According to DFT-PBE, Ti4Al2CN (P-3m1) (biaxially strained by +0.75% in the (0001) plane) has a DOS within ~0.2 eV of E_F of 0.453 states/eV per atom, a strain energy E_s of 1.169 meV per atom and a mean in-plane normal stress in the tension-positive convention of 2.148 GPa.
According to DFT-r2SCAN, W3MoIr2Cu2 (Pm) (+3% biaxial strain in the (010) plane) has a unit cell dimension a of 5.516 Å, a unit cell dimension b of 4.355 Å, a c-axis lattice parameter of 5.671 Å, a theoretical density of 16.07 g cm⁻³, an average nearest-neighbor distance of 2.680 Å and a d_min(Cu–first shell) of 2.652 Å.
At the DFT (LDA) level, Tl2VCS (P-6m2) (antiferromagnetic order between adjacent (10-10) planes) shows a theoretical density of 8.934 g cm⁻³ and an average nearest-neighbor distance of 2.421 Å.
At the DFT-r2SCAN level, Ce3ZrO8 (C2/m) shows a calculated band-gap energy of 2.21 eV.
At the DFT-PBEsol level, Hf3Zr2N5 (R-3m) (on the lattice of Hf3Ti2N5) shows an average nearest-neighbor distance of 2.180 Å and an avg. NN distance at the Zr site (6 neighbors) of 2.221 Å.
At the PBE+D3(BJ) level, MoSi2-type Au2Al (I4/mmm) shows a softest optical mode frequency at q = 0 (negative if unstable) of 91.65 cm-1.
According to DFT-PBE, AgIn (P4/mmm) (biaxially strained by +1.2% in the (001) plane) (remark: without LO-TO splitting) has a highest optical phonon frequency at Γ of 124 cm-1.
According to GLLB-SC, SiO2 (P6_222) (uniaxially strained by -4.5% along [1-100], zero transverse strain) has a calculated direct gap E_g,dir of 9.914 eV. Experiment gives unstrained SiO2 (P42/mnm) an optical gap of 8.75 eV (single crystal, 290 K, optical absorption threshold).